First-principles data

BaPb3Al2Ta2O12 (space group I4mm)
functional: r2SCAN
remark: doubtful
harmonic mean of the directional hole effective masses: 0.932 m₀

orthorhombic GaLuSb (space group Imma, no. 74)
functional: MACE-MPA-0 (machine-learned potential)
remark: doubtful: it relaxed to a cell whose proportions differ from the given one's by over 8%
lowest ω_opt(Γ) (< 0 if imaginary): -79.42 cm^-1

tetragonal Pt2Co3Mn5 (space group P4/mmm, no. 123)
functional: MACE-MPA-0 (machine-learned potential)
volume: 13 Å3/atom

Ta2NbN3 (space group P-62m), -1.5% biaxial strain in the (0001) plane, other dimensions held
functional: AM05
average DOS within approximately ±0.4 eV of the Fermi level: 0.075 states/eV per atom

tetragonal ZrHfS4 (space group I-4m2, no. 119)
functional: LDA
calculated band gap: 0.0 eV

rock-salt PbSe (space group Fm-3m)
functional: PBE
remark: without LO-TO splitting
top zone-centre optical mode: 33 cm^-1
experimental value: zone-centre TO phonon = 44 cm⁻¹ (300 K)

tetragonal Cu2Rh (space group I4/mmm, no. 139), at the lattice parameters of CoCu2
functional: PBE
average DOS within approximately ±0.2 eV of the Fermi level: 0.873 states/eV per atom
avg. Fermi velocity vF: 3.691 10⁵ m/s

triclinic Ti3ZrO8 (space group P1, no. 1)
functional: GFN1-xTB (tight binding)
remark: doubtful: it relaxed to a cell whose proportions differ from the given one's by over 8%
volume: 11 Å3/atom

monoclinic Ti2SnPb3O9 (space group Pm, no. 6)
functional: PBEsol
volume: 13 Å3/atom

rhombohedral AlInMgO4 (space group R3m, no. 160), +1.5% [0001] uniaxial strain, lateral dimensions fixed
functional: PBEsol
strain energy: 1.851 meV atom⁻¹
σ (uniaxial, tension positive): 3.877 GPa

orthorhombic VTiSi2 (space group Pmmm, no. 47)
functional: PBEsol
lattice constant a: 3.403 Å
lattice parameter b: 3.755 Å
c: 4.178 Å
density ρ: 4.820 g/cc
average nearest-neighbor distance: 2.534 Å

trigonal ScInN2 (space group P3m1, no. 156), at the lattice parameters of InGaN2
functional: PET-OMAD-S (machine-learned potential)
remark: without LO-TO splitting
top zone-centre optical mode: 654 cm^-1

GdGa2AlO6 (space group R3), -0.75% uniaxial strain along [0001]
functional: PBEsol
lattice constant a: 5.150 Å
c: 13.45 Å
density ρ: 6.769 g/cc
average nearest-neighbor distance: 1.945 Å
d_min(Gd–first shell): 2.199 Å
longest Gd bond length in the first coordination shell: 2.479 Å

trigonal Sn2NiPd (space group P-3m1, no. 164)
functional: revTPSS
average DOS within approximately ±0.2 eV of the Fermi level: 0.517 states/eV per atom
avg. Fermi velocity vF: 7.226 10⁵ m/s

rhombohedral CoFe2 (space group R32, no. 155), -0.75% (0001) biaxial strain
functional: PBEsol
lattice constant a: 4.167 Å
c: 11.61 Å
density ρ: 9.743 g/cc
average nearest-neighbor distance: 2.381 Å
d_min(Fe–first shell): 2.380 Å
longest Fe bond length in the first coordination shell: 2.408 Å

rock-salt GeTe
functional: rSCAN
calculated band gap: 0.2 eV
experimental value: GeTe (distorted rock salt, R3m): band gap = 0.6 eV

monoclinic SnSi7C8 (space group Pm, no. 6), +0.75% (001) biaxial strain
functional: GFN1-xTB (tight binding)
harmonic mean of the directional hole effective masses: 1.166 m₀
strain energy: 1.898 meV atom⁻¹
⟨σ∥⟩ (tension positive): 3.473 GPa

orthorhombic SnWSe4 (space group Pmn21, no. 31)
functional: r2SCAN+rVV10
remark: doubtful: it includes the strain energy of another functional's geometry
formation energy per atom: -0.3 eV per atom

tetragonal ZnBAlS4 (space group I-4, no. 82)
functional: PET-MAD-S 1.6+D3(BJ) (machine-learned potential)
bulk elastic modulus: 68 GPa

monoclinic Cr3Se4 (space group C2/m, no. 12)
functional: PBE
lattice constant a: 13.33 Å
lattice parameter b: 3.673 Å
c: 6.432 Å
density ρ: 5.596 g/cc
average nearest-neighbor distance: 2.548 Å
conventional unit cell angle β: 117.2 °
experimental value: b = 3.607 Å (diffraction, on the paper's own axes), density = 5.818 g/cm³ (monoclinic, NiAs-related, X-ray density, X-ray diffraction)

cubic Sn5C3 (space group P-43m, no. 215)
functional: PBE+D3
average DOS within approximately ±0.2 eV of the Fermi level: 0.243 states/eV per atom

cubic Pb3CdCs4Br12 (space group Im-3m, no. 229), +1.2% (001) biaxial strain
functional: r2SCAN
density ρ: 4.549 g/cc
average nearest-neighbor distance: 3.134 Å
d_min(Cs–first shell): 4.145 Å
longest Cs bond length in the first coordination shell: 4.180 Å
lattice strain Δd/d0 of the (001) planes: -0.452 %

orthorhombic FeCo (space group Cmmm, no. 65)
functional: rSCAN
average DOS within approximately ±0.2 eV of the Fermi level: 0.517 states/eV per atom
avg. Fermi velocity vF: 5.393 10⁵ m/s
spin polarization P close to the Fermi level: -49.12 %
largest local spin magnetic moment μ_spin: 2.801 μB
energy relative to the Pmm2 phase: -0.95 meV atom⁻¹
experimental value: FeCo (Pm-3m): ordered moment = 2.9 μB (for Fe, ordered alloy, neutron diffraction and magnetometer)

trigonal PbSbAsO6 (space group P312, no. 149), -2.4% (0001) biaxial strain
functional: HSE06
calculated band gap: 3.6 eV

LaRhGe3 (space group I4mm), +1% biaxial strain in the (001) plane
functional: r2SCAN
volume: 20 Å3/atom

orthorhombic AlNaAsI (space group Fmmm, no. 69), -1% (010) biaxial strain
functional: PBE
longest Na bond length in the first coordination shell: 3.483 Å
lattice strain Δd/d0 of the (010) planes: 0.452 %

orthorhombic AgAuNi2 (space group Pmm2, no. 25)
functional: PBE
remark: doubtful: it includes the strain energy of another functional's geometry
formation energy per atom: 0.3 eV per atom

cubic YRbCs2F6 (space group Fm-3m, no. 225)
functional: LDA
calculated minimum direct band gap: 6.347 eV

Au3VO4 (space group C2/c)
functional: PBE+U
lattice constant a: 11.62 Å
lattice parameter b: 6.179 Å
c: 9.696 Å
conventional unit cell angle β: 120.0 °

tetragonal ZrSi2N4 (space group I-42d, no. 122)
functional: SevenNet-0 (machine-learned potential)
volume: 11 Å3/atom

SiC (space group Fmmm)
functional: r2SCAN
average DOS within approximately ±0.2 eV of the Fermi level: 0.315 states/eV per atom

LiBiO2 (space group R-3m)
functional: MACE-MPA-0 (machine-learned potential)
c11: 142.7 GPa
c12: 79.05 GPa
c13: 27.62 GPa
c33: 91.73 GPa
c44: 16.27 GPa